[revPBE] hcp chromium monohydride: formation energy per atom = 0.06 eV/atom [experiment: formation enthalpy -6 kJ/mol (298 to 423 K)]
[r2SCAN+D3] orthorhombic Tl2SeO4 (thallium selenate) (Pnma) (remark: D3 may have made this false): formation energy per atom = -0.93 eV/atom [experiment: formation enthalpy -151 kcal/mol (298 K)]
[LAK] Cu12Sb4S13 (I-43m): formation energy per atom = -0.36 eV/atom [experiment: formation enthalpy -929 kJ/mol (at 298 K, by electromotive force measurements)]
[revTPSS] monoclinic Hg3Se2Br2 (C2/m): formation energy per atom = -0.37 eV/atom
[RPBE] zircon-type thulium phosphate: formation energy per atom = -2.85 eV/atom [experiment: formation enthalpy -1965 kJ/mol, or -3.394 eV/atom (powder, 298.15 K, oxide-melt solution calorimetry)]
[PBEsol] orthorhombic Ag2VI3O11 (Pbca): formation energy per atom = -0.73 eV/atom
[PBEsol] tetragonal pentatantalum trisilicide: formation energy per atom = -0.67 eV/atom [experiment: formation enthalpy -76 kcal/mol, or -0.412 eV/atom (298 K)]
[PBEsol] RbOs2O6 (Fd-3m): formation energy per atom = -1.28 eV/atom
[r2SCAN+rVV10, corrected for spin-orbit coupling] monoclinic Sn2P2S6 (tin thiohypodiphosphate) (Pc): formation energy per atom = -0.42 eV/atom
[r2SCANh] Ru2Si3 (Pbcn): formation energy per atom = -0.72 eV/atom
[r2SCANh] KAsSe2 (Cc): formation energy per atom = -0.74 eV/atom
[revPBE] D023 hafnium trialuminide (I4/mmm): formation energy per atom = -0.39 eV/atom [experiment: formation enthalpy -148 kJ/mol (powder, 300 K, high-temperature direct drop calorimetry)]